Simulation summary

A sheet of GeBi2Te4 (R-3m) (1 layer) was studied in DFT-LDA, where its computed band gap equals 0.93 eV. In experiments on bulk GeBi2Te4 (R-3m), the band gap is 0.18 eV.
Within DFT (PBE), the (001) surface of theta-Al2O3 (C2/m) (22.0 Å film) is found to have a computed band gap of 2.83 eV. Measurements on bulk Al2O3 (θ, C2/m) find a band gap of 7.4 eV.
Within DFT-LDA, a two-dimensional crystal of 2H ε-GaSe (1-layer slab) is found to have a computed band gap of 1.88 eV. As measured, GaSe (trilayer, P-6m2) has a band gap of 2.3 eV (few layers, film, 3 layers, scanning tunnelling spectroscopy).
Within DFT (PBEsol), the (100) face of TiCd (P4/nmm, No. 129) (4.3 Å thick film) is found to have a computed band gap of 0.00 eV.
Within HSE06@PBE, CsKAgBiI2Br4 (I-4m2, No. 119) is found to have a computed band gap of 1.64 eV.
A thin (100)-oriented layer of NaGa4 (~8 Å thick) was studied in DFT (r2SCAN), where its computed band gap equals 0.00 eV.
ordered Ba0.5Sr0.5O10 (P422, No. 89) was studied in PBE+D3(BJ), where its computed band gap equals 0.00 eV.
A two-dimensional crystal of GeTe was studied in DFT-LDA, where its computed band gap equals 0.55 eV.
Within HSE06@PBE, ordered Sn0.5Si0.5O2 (Cmmm, No. 65) is found to have a computed band gap of 3.66 eV.
Within HSE06+D3(BJ)-ATM, the (11-20) face of CuPt-ordered In0.5Ga0.5Sb (R3m, No. 160) (11.4 Å thick film) is found to have a computed band gap of 0.98 eV. In experiments on bulk In0.5Ga0.5Sb (alloy, F-43m), the band gap is 0.43 eV.
The (11-20) face of GaAl2Sb3 (P3m1, No. 156) (4.4 Å thick film) was studied in HSE06@PBE, where its computed band gap equals 1.88 eV.
Within DFT (PBE), a (0001) film of Ag (about 12 Å thick, with Cu for the outermost Ag) is found to have a computed band gap of 0.00 eV.
Within DFT (PBE), a sheet of SnPtSSe3 (Pm) (1 layer) is found to have a computed band gap of 0.76 eV.
The (100) face of HfTiMo2Si4 (C2/m, No. 12) (18.8 Å thick film) was studied in optB88-vdW, where its computed band gap equals 0.00 eV.
Within HSE06@PBE, a thin (110)-oriented layer of GaP (~10 Å thick, outermost P replaced by As) is found to have a computed band gap of 1.41 eV.
Within r2SCAN+rVV10, the (11-20) face of Pd2BiSb (P-6m2, No. 187) (8.4 Å thick film) is found to have a computed band gap of 0.00 eV.
Within r2SCAN+SOC, Hf2TiCN2 (I4/mmm, No. 139) is found to have a computed band gap of 0.00 eV.
TlGaTeSe (Ima2, No. 46) was studied in GW (G0W0 from PBE), where its computed band gap equals 0.78 eV.
Within HSE06@PBE, Ba2AgSb (Fm-3m, No. 225) is found to have a computed band gap of 0.45 eV.
Within DFT (PBE), the (11-20) surface of BeTiCTe (R3m) (6.7 Å film) (remark: doubtful: the cells may differ in a second way, such as a distortion that only some of them made, so their differences needn't come from the stated change) is found to have a computed band gap of 0.90 eV.
Mo2WGeSi5 (Cm, No. 8) was studied in DFT (PBEsol), where its computed band gap equals 0.00 eV.
The (010) face of InGaPAs (Cm, No. 8) (8.2 Å thick film) was studied in HSE06@PBE, where its computed band gap equals 1.89 eV.
Within DFT (PBE), a two-dimensional crystal of TaSnSe4 is found to have a computed band gap of 0.00 eV.
Within DFT (PBE), the (010) face of double perovskite LiLa2TaO6 (11.5 Å thick film) is found to have a computed band gap of 3.52 eV.